Computed values

Q: What does DFT (r2SCAN) give for Al2BiLaO6 (#132) (at a pressure of 16 GPa)?
A: The m_e* is 0.48 m₀.

Task: estimate the RPBE result for M-type TaLuO4 (#15).
Answer: V/N 12.6 A^3/atom
Experiment gives TaLuO4 (P2/c) a volume of 11.92 Å³/atom (diffraction).

Q: What does PBE+U give for Ni2MgB2O6 (#58)?
A: The calculated lowest unoccupied minus highest occupied band energy on the Brillouin-zone sampling grid (can exceed the band gap, 0 if smaller than 0.1 eV) is 4.21 eV.

Task: estimate the DFT (r2SCAN) result for Mo6WC7 (#187) (ε_biax = +0.8% in the (11-20) plane).
Answer: lattice parameter a 2.929 Å, cell length c 19.93 Å, density 9.523 g/cm³, avg. NN distance r_NN 2.203 Å, d_min(C–first shell) 2.202 Å and distance from C to its farthest first-shell neighbor 2.215 Å

Task: estimate the PET-OMAD-S (machine-learned potential) result for LaY3N4 (Cmmm) (+2% biaxial strain in the (001) plane).
Answer: strain-induced change in total energy 12.27 meV/atom and half-trace of the in-plane stress tensor (compression negative) 6.074 GPa

Q: What does DFT-PBEsol give for SnCuBaO4 (#107)?
A: The lattice parameter a is 3.820 Å, the cell length c is 12.97 Å, the density is 6.734 g/cm³ and the avg. NN distance r_NN is 2.103 Å.

Task: estimate the MACE-MPA-0 (machine-learned potential) result for HfGeO4 (#113).
Answer: G_H 99.79 GPa, Hill-averaged Young's modulus 254.2 GPa, elastic constant C11 239.8 GPa, elastic constant C12 153.1 GPa, elastic constant C13 129.7 GPa and elastic constant C33 408.2 GPa

Q: What does DFT-PBEsol give for NbBiSn2O6 (#123)?
A: The density is 7.156 g/cm³, the avg. NN distance r_NN is 2.209 Å, the lattice parameter a is 4.194 Å, the cell length c is 8.381 Å and the avg. NN distance at the Sn site (12 neighbors) is 2.966 Å.

Task: estimate the DFT-PBEsol result for MnFe2Co3Ni6 (Pmm2) (on the lattice of MnFe2Pt3Ni6).
Answer: magnetic moment 1.49 μB per atom

Q: What does RPBE give for SbAlP2 (#115)?
A: The softest optical mode frequency at q = 0 (negative if unstable) is 83.93 1/cm.

Task: estimate the DFT-PBEsol result for inverse perovskite PbBa3O (#221) (ε_biax = -1.6% in the (001) plane).
Answer: strain-induced change in total energy 4.739 meV/atom and half-trace of the in-plane stress tensor (compression negative) -1.499 GPa

Task: estimate the DFT (r2SCAN) result for In2AsP (P-4m2) (+1.2% biaxial strain in the (001) plane).
Answer: strain-induced change in total energy 2.039 meV/atom and half-trace of the in-plane stress tensor (compression negative) 0.993 GPa

Task: estimate the DFT-PBE result for InNi6As (#123) (remark: doubtful).
Answer: density of states within about 0.2 eV of the Fermi energy 0.629 states/eV per atom

Task: estimate the DFT (LDA) result for CaMn3Te4 (P-3m1) (remark: not the ground state).
Answer: density of states within about 0.2 eV of the Fermi energy 0.740 states/eV per atom, DOS spin polarization near E_F 8.15 % and max. atomic spin moment m_s 3.892 μ_B

Q: What does DFT-PBE give for AlTlIn2Sb4 (#115)?
A: The V/N is 35.4 A^3/atom.

Task: estimate the DFT (r2SCAN) result for rock-salt LiBr.
Answer: static dielectric constant κ 14.3
Experimentally, it has a static permittivity of 13.23 (290 K).